Computed values

Task: estimate the Stillinger-Weber (force field) result for Cd$_5$S$_3$SeTe (No. 160).
Answer: bulk modulus 55 GPa

Q: What does PET-MAD-S 1.6 (machine-learned potential) give for Sc3Zn2Ge (P-3m1)?
A: The bulk modulus is 77 GPa.

Task: estimate the PBEsol result for the indium selenide InSe (No. 58).
Answer: bulk modulus 33 GPa
As measured, InSe (3-layer polytype, R3m) has a bulk modulus of 35 GPa (ultrasonic measurement).

Q: What does r²SCAN+D3(BJ) give for Sc2In2Se5S (Cm)?
A: The bulk modulus is 36 GPa.